{"formula": "GaS", "sg": "R-3m, #166", "xc": "MACE-MPA-0+D3(BJ) (machine-learned potential)", "volume [Å³ per atom]": 22.1, "measured": "GaS (P63/mmc): volume 21.57 Å³/atom (diffraction)"}
{"formula": "Zn4MgTe4S", "sg": "I-4, #82", "xc": "r2SCAN", "lowest optical phonon at the zone centre (negative if imaginary) [cm⁻¹]": 64.78}